| Crystal | Space group | System | Theory | Volume per atom [Å3/atom] | observed |
|---|---|---|---|---|---|
| orthorhombic AgSi4 | Fmmm | - | GGA-PBEsol | 17.3 | - |
| wurtzite CuCl | - | -1% isotropic strain within the (0001) plane | PW91 | 20.2 | unstrained CuCl (P63mc): volume 21.25 Å³/atom (diffraction) |
| orthorhombic SiSn | Imm2 | -1.2% isotropic strain within the (001) plane | GFN1-xTB (tight binding) | 26.9 | - |
| orthorhombic NbRuO4 | Cmmm | -1% isotropic strain within the (001) plane | SevenNet-0 (machine-learned potential) | 11.5 | - |
| tetragonal CuPtWTi | P4mm | - | RPBE | 15.3 | - |
| orthorhombic SnGeTi2O8 | Pmmm | +1.6% [001] uniaxial strain | GGA-PBEsol | 10.7 | - |
| tetragonal AgNiSi4 | P4/mmm | -1% isotropic strain within the (001) plane | GGA-PBEsol | 15.3 | - |
| orthorhombic Ga4Sb3Bi | Pmm2 | - | GGA-PBEsol | 29.3 | - |
| T-CuLa2O4 | I4/mmm | +1.2% isotropic strain within the (110) plane | GGA-PBEsol | 13.3 | unstrained CuLa2O4 (Cmce): volume 13.63 Å³/atom (diffraction) |
| trigonal Al2GaPAs2 | P3m1 | -1% isotropic strain within the (0001) plane | PET-OMat-S (machine-learned potential) | 22.3 | - |
| LuHf2Zr | Pmm2 | - | PET-OMat-S (machine-learned potential) | 23.9 | - |
| rhombohedral InScN2 | R-3m | - | GGA-PBE | 12.3 | - |
| NiZnPBr | R3m | - | rev-vdW-DF2 | 17.0 | - |
| face-centered cubic Sn | - | - | PBE+rVV10L | 27.5 | Sn (I41/amd): volume 27.06 Å³/atom (298 K, diffraction) |
| orthorhombic HgCdTe2 | Pmn2_1 | - | Stillinger-Weber (force field) | 33.8 | - |
| monoclinic AlGa3N4 | Pm | Pm-type order, 33% pairs of dissimilar atoms | PBE+D3(BJ) | 11.3 | - |
| ScInAlN3 | P3m1 | -1.5% uniaxial strain along [1-100] | DFT-LDA | 10.4 | - |
| TlBiS2 | R-3m | -3.6% uniaxial strain along [11-20] | PET-OMat-S (machine-learned potential) | 27.3 | unstrained TlBiS2 (R-3m): volume 26.59 Å³/atom (295 K, diffraction) |
| rhombohedral Sc3AlO6 | R3 | - | PET-MAD-S 1.6 (machine-learned potential) | 10.8 | - |
| monoclinic Ge7C | C2/m | +0.75% isotropic strain within the (001) plane | PET-OMAD-S (machine-learned potential) | 19.9 | - |
| Cs2TeI6 | Fm-3m | - | GGA-PBE | 49.0 | - |
| LiCdH2 | P4/mmm | at 2.5 GPa | GGA-PBEsol | 10.9 | - |
| monoclinic Pd2GeSi | P2_1/m | +2.4% isotropic strain within the (001) plane | GGA-PBEsol | 15.5 | - |
| cubic ScN | Fm-3m | +1% [111] uniaxial strain | MACE-MPA-0 (machine-learned potential) | 11.6 | unstrained ScN (Fm-3m): volume 10.94 Å³/atom (diffraction) |
| orthorhombic Co2Tb3Si3 | Cmcm | - | GGA-PBE | 18.4 | - |
| tetragonal Sn2NiPdAg4 | P-4m2 | - | GGA-PBEsol | 16.8 | - |
| fluorite-type CoSi2 | - | +1.6% isotropic strain within the (001) plane | MACE-MPA-0 (machine-learned potential) | 13.1 | unstrained CoSi2 (Fm-3m): volume 12.87 Å³/atom (diffraction) |
| hexagonal Cu2SeTe | P-6m2 | - | GGA-PBE | 19.1 | - |
| tetragonal Ru2TiTa | P4/mmm | +1.5% isotropic strain within the (100) plane | GGA-PBEsol | 15.0 | - |
| tetragonal Hg5Se4Te | I-4m2 | +1% [100] uniaxial strain | MACE-MPA-0 (machine-learned potential) | 32.4 | - |
| tetragonal BiNaRb2Cl6 | P4/mmm | - | DFT-LDA | 30.4 | - |
| rhombohedral ZrHfCN | R3m | -1.6% isotropic strain within the (0001) plane | MACE-MPA-0 (machine-learned potential) | 12.0 | - |